Calculated properties

ordered RuSn$_{0.25}$Si$_{0.75}$ in R3, #146 was studied in DFT (PBEsol) (remark: without LO-TO splitting), where its top optical phonon equals 410 cm-1.
ordered Sn$_{0.0625}$Ge$_{0.0625}$Si$_{0.875}$ in P-42m, #111 was studied in GFN1-xTB (tight binding) (remark: without LO-TO splitting), where its top optical phonon equals 462 cm-1.
SrGa$_2$ZrO$_6$ in R32, #155 was studied in MACE-MPA-0 (machine-learned potential) (remark: without LO-TO splitting), where its top optical phonon equals 708 cm-1.
SiSe$_2$ in Ibam, #72 was studied in PBE+D3(BJ) (remark: without LO-TO splitting), where its top optical phonon equals 493 cm-1. Experimentally, SiSe2 (Ibam) has a highest zone-centre phonon of 515 cm⁻¹ (bulk chain structure of edge-sharing tetrahedra, Raman).
zinc-blende SiGe in F-43m (+2.4% biaxial strain in the (110) plane) was studied in DFT-LDA (remark: without LO-TO splitting), where its top optical phonon equals 407 cm-1. Experimentally, Si0.5Ge0.5 (diamond-type random alloy, Fd-3m) has a highest zone-centre phonon of 490 cm⁻¹ (film, 300 K, Raman scattering).
rock-salt MgS in Fm-3m was studied in PET-OMAD-S (machine-learned potential) (remark: without LO-TO splitting), where its top optical phonon equals 250 cm-1. In experiments on it, the highest zone-centre phonon is 240 cm⁻¹ (infrared spectroscopy).
Within DFT-LDA, ScTaO4 in P-4m2 (remark: without LO-TO splitting) is found to have a top optical phonon of 697 cm-1.
Within DFT (PBE), SnO$_2$ in P3$_2$21, #154 (remark: without LO-TO splitting) is found to have a top optical phonon of 753 cm-1. In experiments on SnO2 (rutile, P42/mnm), the highest zone-centre phonon is 776 cm⁻¹ (B2g Raman).
Within PET-OMat-S (machine-learned potential), Zr$_3$Ge$_3$N$_8$ in R3, #146 (remark: without LO-TO splitting) is found to have a top optical phonon of 792 cm-1.
Fe$_2$CoPd in Cmmm, #65 was studied in EAM (force field) (remark: without LO-TO splitting), where its top optical phonon equals 270 cm-1.
AgLiBeS$_2$ in I-4m2, #119 was studied in SevenNet-0 (machine-learned potential) (remark: without LO-TO splitting), where its top optical phonon equals 585 cm-1.
PbZrO$_2$Se in P4/mmm, #123 was studied in DFT (PBEsol) (remark: without LO-TO splitting), where its top optical phonon equals 411 cm-1.
Hf$_2$Ag in I4/mmm, #139 was studied in DFT (PBEsol) (remark: without LO-TO splitting), where its top optical phonon equals 161 cm-1.
Within DFT (PBE), Zn2SeTe in R3m (remark: without LO-TO splitting) is found to have a top optical phonon of 199 cm-1.
Within DFT (PBEsol), ordered Cd$_{0.5}$Hg$_{0.5}$S$_{0.5}$Te$_{0.5}$ in P3m1, #156 (under biaxial strain of -1.5% in the (0001) plane, other dimensions fixed) (remark: without LO-TO splitting) is found to have a top optical phonon of 267 cm-1.
Within GFN1-xTB (tight binding), ordered AlP$_{0.25}$As$_{0.5}$Sb$_{0.25}$ in Cm, #8 (remark: without LO-TO splitting) is found to have a top optical phonon of 416 cm-1.
Within PET-OMat-S (machine-learned potential), ordered Sn$_{0.5}$Ge$_{0.5}$Te in P4/mmm, #123 ((100) plane strained biaxially by +2%) (remark: without LO-TO splitting) is found to have a top optical phonon of 72 cm-1.
LiCaAgAl in F-43m, #216 (P = 5 GPa) was studied in PET-OMAD-S (machine-learned potential) (remark: without LO-TO splitting), where its top optical phonon equals 344 cm-1.
PNbS$_4$ in I-4, #82 ((001) plane strained biaxially by -2%) was studied in DFT (PBEsol) (remark: without LO-TO splitting), where its top optical phonon equals 434 cm-1.
ordered Sn$_{0.75}$Ge$_{0.25}$ in P-4m2, #115 ((001) plane strained biaxially by -0.8%) was studied in PET-OMAD-S (machine-learned potential) (remark: without LO-TO splitting), where its top optical phonon equals 212 cm-1.
β-HgS (in the unit cell of CdS) was studied in PBEsol+U (remark: without LO-TO splitting), where its top optical phonon equals 178 cm-1. As measured, HgS (F-43m) has a highest zone-centre phonon of 177 cm⁻¹ (film, optical spectra).
ZrReB4 in P-6m2 was studied in SevenNet-l3i5 (machine-learned potential) (remark: without LO-TO splitting), where its top optical phonon equals 964 cm-1.
Within PET-OMat-S (machine-learned potential), Ag$_3$ClBr$_2$ in P-6m2, #187 (remark: without LO-TO splitting) is found to have a top optical phonon of 150 cm-1.
Within optB88-vdW, hexagonal WSi2 in P6222 (-3.6% biaxial strain in the (0001) plane) (remark: without LO-TO splitting) is found to have a top optical phonon of 449 cm-1. Experiment gives WSi2 (I4/mmm) a highest zone-centre phonon of 450 cm⁻¹ (film, Raman scattering).